Calculated properties

Compound	Symmetry	Case	Functional	Remark	Result	measured
CoPd	R-3m	-1.5% uniaxial strain along [0001]	PBEsol	-	total magnetic moment per atom 1.1 μ_B/atom	unstrained CoPd (alloy, Fm-3m): saturation moment per atom = 1.165 μB (magnetic induction)
cuprous oxide (Cu₂O)	Pn-3m	+3% uniaxial strain along [110]	MACE-MPA-0 (machine-learned potential)	-	volume per atom 13 Å^3/atom	unstrained Cu2O (Pn-3m): volume = 12.97 Å³/atom (diffraction)
cubic SbNa₃	Fm-3m	-	PBE+D3(BJ)	-	volume per atom 25 Å^3/atom	SbNa3 (P63/mmc): volume = 29.48 Å³/atom (diffraction)
NaAuRe2O8	I-4	-	PBEsol	-	theoretical direct band gap 1.125 eV	-
TaWTe₄	P-6m2	-1% biaxial strain in the (0001) plane	LDA	-	volume per atom 24 Å^3/atom	-
Al₃InN₄	Pm-3m	-	PBE	-	E_f -0.6 eV per atom	-
MnCu₃	Cmmm	+1.5% uniaxial strain along [010], other dimensions held	SevenNet-0 (machine-learned potential)	not the ground state	E(ε) − E(0) 1.031 meV/atom; σ (uniaxial, tension positive) 1.746 GPa	-
TiW₂NbSi₄	Pmm2	+1.6% uniaxial strain along [100]	PBE	-	distance from Si to its farthest first-shell neighbor 3.064 Å; mean ε_trans -0.491 %	-
GaAlN2	R-3m	-	PBEsol	-	volume per atom 9 Å^3/atom	-
HfMoCN	Pm	-	PBEsol	-	E_f -0.7 eV per atom	-
WMoSe2Te2	Imm2	-	rSCAN	-	directionally averaged hole effective mass (harmonic mean) 1.175 m_0	-
gallium phosphide (GaP)	-	-	r2SCAN	-	theoretical energy gap 1.9 eV	band gap = 2.27 eV (zincblende, 300 K)
CsScI4	Cmmm	-	PBEsol	doubtful	effective mass of electrons 1.20 m_0	-
Ta₂Mo	Fmmm	on the lattice of W2Mo	PBEsol	-	avg. NN distance rNN 2.692 Å; Ta-site bond length averaged over the 8 nearest neighbours 2.735 Å	-
potassium hydrosulfide (KHS)	P2₁/m	-	PBEsol	-	volume per atom 22 Å^3/atom	-
Ga₂InAlSb₄	P3m1	-	PBE+D3	-	lowest zone-center optical phonon frequency (negative if imaginary) 29.02 cm⁻¹	-
SbNbTe₄	P-6m2	at 1 GPa	PBE+D3(BJ)	-	a-axis lattice constant 3.634 Å; unit-cell parameter c 14.07 Å; D_calc 7.484 g/cm3; avg. NN distance rNN 2.911 Å; smallest first-neighbour distance of antimony 3.035 Å; distance from Sb to its farthest first-shell neighbor 3.035 Å	-
lead metastannate (PbSnO₃)	Amm2	+0.75% biaxial strain in the (010) plane	HSE06	-	theoretical direct band gap 3.325 eV	unstrained PbSnO3 (Fd-3m): band gap = 2.8 eV (powder, UV-vis diffuse reflectance)
mercury (Hg)	P6/mmm	+0.8% uniaxial strain along [0001]	r²SCAN+D3(BJ)	doubtful	near-Fermi-level density of states (DOS, window half-width ≈ 0.2 eV) 0.153 states/eV per atom	-
CdGePAs	R3m	-3% uniaxial strain along [0001], other dimensions held	PBEsol	-	avg. NN distance rNN 2.422 Å; smallest first-neighbour distance of arsenic 2.354 Å; distance from As to its farthest first-shell neighbor 2.508 Å	-
LiW₂O₄	Fd-3m	at 3 GPa	PBEsol	-	near-Fermi-level density of states (DOS, window half-width ≈ 0.4 eV) 0.384 states/eV per atom	-
Cd₇ZnSe₈	P3m1	-	PBE	-	E_f -0.7 eV per atom	-
HfNbSe₄	-	two-dimensional crystal	PBEsol+SOC	doubtful	near-Fermi-level density of states (DOS, window half-width ≈ 0.2 eV) 0.428 states/eV per atom	-
Mn₂GaB₂	Cmmm	-	PBE	-	E_f -0.3 eV per atom	-